DFT results

crystal; space group; system; experiment; functional; remark; calculated min. direct gap [eV]
alpha-Ga2O3; R-3c; -3% biaxial strain in the (0001) plane; unstrained Ga2O3 (α (corundum), R-3c): smallest direct gap 5.3 eV; HSE06@PBE; -; 4.990
cubic Rb2Se; -; +2.4% biaxial strain in the (110) plane; -; PBE+D3(BJ); -; 2.168
TaSbO5; I4mm; -; -; r2SCAN meta-GGA; -; 2.356
Cd2SSe; P3m1; +0.75% biaxial strain in the (0001) plane; -; HSE06@PBE; -; 1.625
Pb2LaNbO6; Pmm2; -; -; TPSS; -; 2.167
WMoS4; C2/m; at 6 GPa; WMoS4 (alloy, P63/mmc) at ambient pressure: smallest direct gap 1.92 eV (80 K, reflectance); HSEsol; -; 1.983
MgLu2O4; I4/mmm; at 1.5 GPa; -; AM05; -; 3.671
RbAsF6; R-3; on the lattice of KAsF6; -; PBE0; -; 8.204
BGaAl2Sb4; Cm; -; -; r2SCAN meta-GGA; -; 0.350
MgCd2SeTe2; P3m1; -0.8% uniaxial strain along [1-100]; -; GLLB-SC; -; 1.914
MgZnSe2; P63mc; -; -; revPBE; -; 1.683
ScAlN2; P4/mmm; +1.6% biaxial strain in the (100) plane, other dimensions held; -; HSE06 hybrid DFT; -; 1.817
RbBiF4; R-3m; -; -; SCAN; -; 4.973
GeSi6; R3m; -; -; DFT (PBE); -; 1.198
YAl2N3; P21/m; -; -; DFT (PBEsol); -; 1.431
GeSi2O6; C222; -1.5% biaxial strain in the (001) plane, other dimensions held; -; HSE06@PBE; -; 6.724
Cd4TeSe2S; P-42m; -; -; HSE06 hybrid DFT; -; 1.158
CdZnSe2; P3m1; on the lattice of CdZnS2; unstrained CdZnSe2 (alloy, F-43m): band gap 2.1 eV (experimental value quoted from Adachi's 2009 compilation); DFT (PBE); -; 0.939
SnSiC2; P-4m2; -; -; r²SCAN0; -; 3.654
InGaPAs; Pm; +1.5% biaxial strain in the (100) plane; -; DFT-LDA; doubtful: the gap is so narrow that the bands may be crossed or inverted; 0.109
α-LiAlO2; -; +0.5% biaxial strain in the (11-20) plane; -; DFT (PBEsol); -; 6.187
AlGa3N4; P3m1; -2.25% uniaxial strain along [11-20]; AlGa3N4 (alloy, P63mc): band gap 3.95 eV (film, 106 nm, 300 K, spectroscopic ellipsometry); HSE06@PBE; -; 3.594
GeTe; -; two-dimensional (2D) nanosheet; -; DFT (PBE); -; 0.926
pyrochlore Lu2Hf2O7; -; -; -; PBE0; -; 4.905